Computed values

## lanthanum zirconium oxide pyrochlore
DFT-HSE06 results
calculated VBM–CBM gap: 5.66 eV

## tin dibromide (P3̄m1, trigonal)
BEEF-vdW results
calculated VBM–CBM gap: 2.10 eV
experiment: SnBr2 (Pnma): band gap = 3.4 eV

## Pb₅HgO₆ (C2/m, monoclinic)
DFT-r2SCAN results
calculated VBM–CBM gap: 0.80 eV

## H₂InCl₅ (P1, triclinic), in the unit cell of H₂GaCl₅
HSE06+D3 results
calculated VBM–CBM gap: 5.11 eV

## C6H10Cl4N4Sn (P-1)
HSE06+D3 results
calculated VBM–CBM gap: 2.53 eV

## IrTeBr (P3m1, trigonal)
rev-vdW-DF2 results
calculated VBM–CBM gap: 0.96 eV

## Mg₂ZrCu (P4/mmm, tetragonal)
TM results
calculated VBM–CBM gap: 0.00 eV

## MgGa₂HfO₆ (R3, rhombohedral), uniaxially strained by +3% along [0001]
WC results
calculated VBM–CBM gap: 3.37 eV

## LiAs₃O₈ (C2/m, monoclinic), +3% (001) biaxial strain
DFT-HSE06 results
calculated VBM–CBM gap: 2.71 eV

## BeCd₅Te₆ (P3m1, trigonal)
DFT-HSE06 results
calculated VBM–CBM gap: 1.69 eV

## HfCr₂TiN₂ (Pm, monoclinic)
DFT-HSE06 results
remark: doubtful
calculated VBM–CBM gap: 0.00 eV

## Mn₄CoPtNi₄ (P4/m, tetragonal)
PBEsol+DMFT results
remark: not the ground state
calculated VBM–CBM gap: 0.00 eV

## AuPd₄Sb (R3̄m, rhombohedral)
optB86b-vdW results
calculated VBM–CBM gap: 0.00 eV

## Hg3CdS2Se2 (R-3m)
DFT-HSE06 results
calculated VBM–CBM gap: 0.00 eV

## C₄H₅NO₄S (P1̄, triclinic)
HSE06+D3(BJ) results
calculated VBM–CBM gap: 4.84 eV

## MgTiPt4Ga2 (Amm2)
DFT-r2SCAN results
calculated VBM–CBM gap: 0.00 eV

## CsCl-type RhIn (Pm3̄m, cubic), +1.5% (001) biaxial strain
DFT-HSE06 results
calculated VBM–CBM gap: 0.00 eV

## Cu₄Ag₂Al₉ (P1̄, triclinic)
DFT-r2SCAN results
calculated VBM–CBM gap: 0.00 eV

## CaGeTe₂ (Imma, orthorhombic)
DFT-r2SCAN results
calculated VBM–CBM gap: 0.91 eV

## α-IrSn₄
DFT-HSE06 results
calculated VBM–CBM gap: 0.00 eV
experiment: IrSn4 (I41/acd): band gap = 0 eV (a metal, no gap)

## wurtzite-stannite MgCu₂SiS₄, -1% (001) biaxial strain
DFT-HSE06 results
calculated VBM–CBM gap: 3.15 eV
experiment: unstrained MgCu2SiS4 (orthorhombic, Pmn21): band gap = 3.2 eV

## A15 triniobium aluminide (Pm3̄n, cubic), uniaxially strained by -1% along [001]
DFT-HSE06 results
calculated VBM–CBM gap: 0.00 eV
experiment: unstrained Nb3Al (Pm-3n): band gap = 0 eV (a metal, no gap)

## AuPd₂CuSn₂ (P3m1, trigonal), uniaxial strain ∥ [11̄00]: +1%, transverse dimensions constant
HSE12 results
calculated VBM–CBM gap: 0.00 eV

## Y₂Ni₄AlSi₃ (P4̄m2, tetragonal), +1.6% (001) biaxial strain
DFT-HSE06 results
calculated VBM–CBM gap: 0.00 eV

## C4H5N3Se (P-1), at 1.5 GPa
HSE06+D3 results
remark: doubtful: the cell isn't fully relaxed
calculated VBM–CBM gap: 4.44 eV

## Pb₂STe (C2/m, monoclinic)
r²SCAN0 results
calculated VBM–CBM gap: 1.76 eV

## Ir₂Pd₂CoNi₃Si₄ (Fmm2, orthorhombic), C2 ordering
BEEF-vdW results
calculated VBM–CBM gap: 0.00 eV

## stannic sulfide (P2₁/c, monoclinic), -2% (100) biaxial strain
SCAN results
calculated VBM–CBM gap: 2.35 eV
experiment: unstrained SnS2 (P-3m1): band gap = 2.29 eV (300 K, piezoreflectance)

## Sr₅Ag (P4/mmm, tetragonal), -2% (100) biaxial strain
DFT-HSE06 results
calculated VBM–CBM gap: 0.00 eV

## SrCuSF (P4/nmm, tetragonal), uniaxial strain ∥ [001]: -3.6%, transverse dimensions constant
DFT-r2SCAN results
calculated VBM–CBM gap: 2.28 eV
experiment: unstrained SrCuSF (P4/nmm): band gap = 3.1 eV

## SrBi₂O₄ (C2/m, monoclinic), biaxially strained by -3% in the (100) plane, cell otherwise fixed
HSE06+D3 results
calculated VBM–CBM gap: 3.89 eV

## VSSe (Cm, monoclinic), moments aligned ferromagnetically
vdW-DF2 results
calculated VBM–CBM gap: 0.00 eV